HISS run on Pd₃In (P6₃/mmc, #194), (0001)-oriented surface, d_slab = 6.8 Å (remark: doubtful) finished: DOS within ~0.2 eV of EF = 0.229 states/eV per atom
DFT-LDA run on YVGe (P4/nmm), (100) surface, 7.7 Å film (remark: doubtful: it includes the strain energy of another functional's geometry) finished: surface formation energy = 1.83 J/m2
r2SCAN meta-GGA run on ScAg2InO4 (P-3m1), (10-10) surface, 11.2 Å film finished: valence band maximum below the vacuum level = 5.56 eV
HSE06 hybrid DFT run on stannite Cu2HgGeS4 (I-42m) finished: median photon energy of the optical transitions = 5.227 eV
r2SCAN meta-GGA run on Ca3VN3 (Cmcm) finished: a = 8.490 angstrom, b = 10.33 angstrom, cell length c = 5.053 angstrom; vs experiment: a = 8.544, b = 10.38, c = 5.064 Å (diffraction, on the paper's own axes)
GGA-PBEsol run on ScRhCuAl (F4̄3m, #216), (110)-oriented surface, d_slab = 8.7 Å finished: work function = 3.99 eV
r2SCAN meta-GGA run on MgHg₆Te₇ (Cm, #8), neutral Hg self-interstitial (Hgᵢ), 42-atom supercell finished: largest displacement of a host atom = 0.803 angstrom
r2SCAN meta-GGA run on La₂Mn₂CGe₂ (C2/m, #12) finished: volume = 18.8 Å3/atom